With r2SCANh, we obtain for CuNb3O8 (P21/c) a lattice constant a of 7.525 Å, a lattice constant b of 5.037 Å, a lattice constant c of 15.331 Å and a cell angle β of 107.26 degrees. As measured, CuNb3O8 (P21/c) has a = 7.536 Å (powder X-ray diffraction, on the paper's own axes).
With PBE, we obtain for monoclinic trilithium borate (P2_1/c, monoclinic) a lattice constant a of 3.298 Å, a lattice constant b of 9.216 Å, a lattice constant c of 8.379 Å and a cell angle β of 101.48 degrees.
With SCAN, we obtain for BaCuSF (P4/nmm) a lattice constant a of 4.081 Å and a lattice constant c of 9.056 Å. Measurements on it find a = 4.123, c = 9.033 Å.
Calculations on tetragonal URu2Si2 (I4/mmm, tetragonal) with r2SCANh yield a lattice constant a of 4.164 Å and a lattice constant c of 9.543 Å. As measured, it has a = 4.196, c = 9.745 Å (diffraction).
Calculations on RuO2 (Pa-3) with B3LYP yield a lattice constant a of 4.902 Å. As measured, it has a = 4.859 Å (time-of-flight neutron powder diffraction).
Calculations on cubic strontium dinitrate (Pa-3, cubic) with r2SCAN+D3 yield a lattice constant a of 7.727 Å. Experimentally, it has a = 7.83 Å (G2_1 type, cubic).
Calculations on orthorhombic gadolinium monosilicide (Pnma, orthorhombic) with PBEsol yield a lattice constant a of 7.918 Å, a lattice constant b of 3.828 Å and a lattice constant c of 5.698 Å. Experimentally, it has a = 7.973, b = 3.858, c = 5.753 Å (diffraction, on the paper's own axes).
Calculations on rhombohedral hexaboron monoxide (R-3m, rhombohedral) with rVV10 yield a lattice constant a of 5.399 Å and a lattice constant c of 12.293 Å. As measured, it has a = 5.385, c = 12.32 Å (rhombohedral, alpha-boron related, hexagonal setting, powder X-ray diffraction).
Calculations on orthorhombic dimanganese silicate (Pnma, orthorhombic) with r2SCAN0 yield a lattice constant a of 10.528 Å, a lattice constant b of 6.236 Å and a lattice constant c of 4.874 Å. In experiments on it, a = 10.599, b = 6.253, c = 4.901 Å (neutron powder diffraction, on the paper's own axes).
Calculations on alpha-KHF2 (I4/mcm) with r2SCAN yield a lattice constant a of 5.613 Å and a lattice constant c of 6.732 Å. In experiments on it, a = 5.67, c = 6.81 Å (tetragonal).
Calculations on CsTmZnTe3 (Cmcm) with SCAN yield a lattice constant a of 4.359 Å, a lattice constant b of 17.057 Å and a lattice constant c of 11.544 Å. Experimentally, it has a = 4.347, b = 16.712, c = 11.516 Å (153 K, diffraction, on the paper's own axes).
Calculations on bixbyite lanthanum sesquioxide with LAK yield a lattice constant a of 11.477 Å. In experiments on it, a = 11.4 Å (C-type (cubic Mn2O3 type)).
With optB88-vdW, we obtain for rhombohedral Co3Sn2S2 (R-3m, rhombohedral) a lattice constant a of 5.401 Å and a lattice constant c of 13.157 Å. In experiments on Co3Sn2S2 (R-3m), a = 5.361, c = 13.136 Å (rhombohedral, 123 K).
With LAK, we obtain for orthorhombic Ba2InSbSe5 (Cmc2_1, orthorhombic) a lattice constant a of 4.377 Å, a lattice constant b of 19.615 Å and a lattice constant c of 13.474 Å. As measured, it has a = 4.305, b = 18.968, c = 13.034 Å (153 K, X-ray diffraction, on the paper's own axes).
Calculations on forsterite (Mg2SiO4) (Pnma) with SCAN yield a lattice constant a of 10.146 Å, a lattice constant b of 5.946 Å and a lattice constant c of 4.736 Å. In the lab, Mg2SiO4 (Pnma) shows a = 10.213, b = 5.985, c = 4.752 Å (295 K, diffraction, on the paper's own axes).
Calculations on cubic lanthanum zirconium oxide (Fd-3m, cubic) with r2SCAN yield a lattice constant a of 10.814 Å. Experiment gives it a = 10.805 Å (pyrochlore).